Computed values

r²SCAN+rVV10 run on orthorhombic BiN₄PbTh₄ (Cmme, No. 67) finished: atomic volume = 23.3 Å³ per atom
r²SCAN+rVV10 run on TaNBr (P21/m) finished: atomic volume = 19.0 Å³ per atom
PBEsol run on rhombohedral CLiMg₂Sc₂Ti₂ (R3̄m, No. 166) finished: atomic volume = 18.6 Å³ per atom
r2SCAN run on rhombohedral Au₅NaRb (R3̄m, No. 166) finished: atomic volume = 26.9 Å³ per atom
HSEsol run on tetragonal BaCu₂S₂ finished: atomic volume = 18.6 Å³ per atom; vs experiment: BaCu2S2 (Pnma): volume = 19.67 Å³/atom (diffraction)
r²SCAN+U run on zircon-type neodymium chromate(V) finished: atomic volume = 14.3 Å³ per atom; vs experiment: volume = 13.99 Å³/atom (diffraction)
PBEsol run on orthorhombic Ca₂CoH₈Mn (Amm2, No. 38) finished: atomic volume = 8.3 Å³ per atom
r²SCAN+rVV10 run on monoclinic Br₃Gd₈O₈ (C2/m, No. 12) finished: atomic volume = 19.8 Å³ per atom